Task: estimate the DFT-PBEsol result for Sn3SiC4 [P-43m, #215].
Answer: electron band mass 0.72 m0

Measurements on Cu3VSe4 (P-43m) find a highest zone-centre phonon of 345.8 cm⁻¹ (nanostructure, Raman at 633 nm).
Task: estimate the DFT-PBEsol result for sulvanite-type copper vanadium selenide (remark: without LO-TO splitting).
Answer: maximum zone-center phonon frequency (no LO-TO splitting) 347 1/cm

Task: estimate the WC result for MoTaN [P4/nmm, #129].
Answer: density of states within about 0.2 eV of the Fermi energy 0.253 states/eV per atom

As measured, BN (F-43m) has a volume of 5.91 Å³/atom (diffraction).
Task: estimate the r²SCAN+D3(BJ) result for wurtzite boron nitride.
Answer: cell volume per atom 5.9 Å³ per atom

Q: What does PET-OMAD-S (machine-learned potential) give for CuAu-ordered Ga2PAs [P-4m2] (-3% biaxial strain in the (001) plane, other dimensions held)?
A: The strain energy Es is 20.56 meV per atom and the average in-plane normal stress (+ tensile, − compressive) is -5.532 GPa.

Q: What does DFT-PBEsol give for NbRu2Al [Fm-3m] (at 3 GPa)?
A: The density of states within about 0.2 eV of the Fermi energy is 0.085 states/eV per atom, the shear modulus (VRH average) is 130.2 GPa, the Hill-averaged Young's modulus is 335.4 GPa, the elastic stiffness coefficient c11 is 449.4 GPa, the elastic stiffness coefficient c12 is 170.8 GPa and the elastic stiffness coefficient c44 is 124.5 GPa.

Q: What does DFT-PBEsol give for cubic zirconium trialuminide?
A: The incompressibility is 109 GPa.

In experiments on unstrained K (Im-3m), the plasma energy is 3.9 eV.
Task: estimate the DFT-PBEsol result for bcc potassium metal (-2.4% biaxial (110) strain at constant perpendicular cell length).
Answer: density of states within about 0.2 eV of the Fermi energy 0.723 states/eV per atom, mean magnitude of the group velocity on the Fermi surface 8.362 10⁵ m/s, direction-averaged ωp 4.300 eV, ρ0λ averaged over transport directions 21.15 10⁻¹⁶ Ω m², strain energy Es 2.212 meV per atom and average in-plane normal stress (+ tensile, − compressive) -0.229 GPa

Measurements on unstrained BaF2 (Fm-3m) find a thermal conductivity of 11.3 W/(m K) (single crystal, 303 K). Measurements on unstrained BaF2 (fluorite, Fm-3m) find a thermal conductivity of 0.12 W/(cm K) (single crystal, 273 K).
Task: estimate the DFT-PBEsol result for cubic BaF2 [Fm-3m] (-2.4% uniaxial strain along [001]).
Answer: lowest zone-centre optic mode frequency (negative when imaginary) 186.4 1/cm, isotropic average of the lattice thermal conductivity tensor at room temperature 7.570 W m⁻¹ K⁻¹, basal-plane (⊥ c) lattice thermal conductivity at room temperature 7.641 W m⁻¹ K⁻¹, κph ∥ c at room temperature 7.427 W m⁻¹ K⁻¹ and average κL at room temperature (isotopically pure) 7.591 W m⁻¹ K⁻¹

Task: estimate the PET-MAD-S 1.6 (machine-learned potential) result for AlPtRuNb [P4mm, #99].
Answer: elastic stiffness coefficient c44 92.28 GPa, Poisson's ratio νH in the Hill approximation 0.352, vL (polycrystal) 4.998 km/s, vt (polycrystal) 2.386 km/s and Debye temperature ΘD from the average sound velocity 323.8 K

Q: What does DFT (LDA) give for LaSr [P4/mmm, #123]?
A: The density of states within about 0.4 eV of the Fermi energy is 1.655 states/eV per atom.

Task: estimate the DFT-PBEsol result for rocksaline MoMgN2 (at 16 GPa).
Answer: lowest zone-centre optic mode frequency (negative when imaginary) 137.3 1/cm, isotropic average of the lattice thermal conductivity tensor at room temperature 79.31 W m⁻¹ K⁻¹, basal-plane (⊥ c) lattice thermal conductivity at room temperature 96.98 W m⁻¹ K⁻¹, κph ∥ c at room temperature 43.96 W m⁻¹ K⁻¹ and average κL at room temperature (isotopically pure) 105.5 W m⁻¹ K⁻¹